Calculated properties

TaV3Cu2 (space group Pm) by PET-OMAD-S (machine-learned potential) → volume per atom 13 Å^3/atom
Zr2PdLi3Al2 (space group P3m1) by DFT-r2SCAN → volume per atom 17 Å^3/atom
ordered Ti0.5Zr0.5N (space group C2/m) by DFT (LDA) → volume per atom 10 Å^3/atom
elemental bismuth-IV (space group Cmce), uniaxial strain ε = +1.5% along [001] by DFT-PBEsol → volume per atom 31 Å^3/atom; vs expt.: unstrained Bi (R-3m): volume 35.39 Å³/atom (diffraction)
Mo4W5 (space group C2/m), (001) biaxial strain, ε = -2% by DFT-PBEsol → volume per atom 15 Å^3/atom
Al2B3P4As (space group R3m), (0001) biaxial strain, ε = -1% by SevenNet-l3i5 (machine-learned potential) → volume per atom 15 Å^3/atom
Ag5Zn3 (space group Cmmm) by DFT-r2SCAN → volume per atom 16 Å^3/atom
Sn4CdTe5 (space group I4) by DFT-PBEsol → volume per atom 30 Å^3/atom